The (100) surface of V3Mo4 (I4/mmm) (7.6 Å film) was studied in LDA, where its calculated E_gap equals 0.00 eV.
CrVO4-type PVO4 (Cmcm) was studied in HSEsol (remark: not the ground state), where its calculated maximum gap around the Fermi energy equals 2.720 eV, its calculated energy gap between occupied and unoccupied states equals 2.720 eV and its largest local spin magnetic moment μ_spin equals 1.644 μB. In the lab, it shows an ordered moment of 0.8 μB (for V, at 2 K, by neutron diffraction, on a powder).
A two-dimensional crystal of CrGaSe3 (P21/m) (2 layers) was studied in BEEF-vdW, where its electron affinity equals 4.97 eV.
Within LDA, a neutral S vacancy in Sc2TeS (R3m) (28-atom cell, from the pure elements) (remark: doubtful: it includes the strain energy of another functional's geometry) is found to have a defect formation energy of 5.64 eV.